[r²SCAN] rhombohedral CrCl3 in R-3: harmonic average of the effective mass of holes over crystal directions = 2.780 m0, maximum spin magnetic moment on a single atom = 2.956 μB; vs expt.: ordered moment 2.86 μB (single crystal, for Cr, 5.5 K, single-crystal neutron diffraction)
[GGA-PBE] BiAs in C2/m, (100) surface, 10.8 Å film: E_vac − E_F = 4.24 eV
[GGA-PBEsol] TiNbRu2 in P4/mmm: density of states N(E) averaged over approximately E_F ± 0.2 eV = 0.799 states/eV per atom, average electron speed at the Fermi level = 3.314 10⁵ m/s
[r²SCAN] Cu3Sn in Pmmn, (100) face, 4.3 Å film: E_vac − E_F = 4.58 eV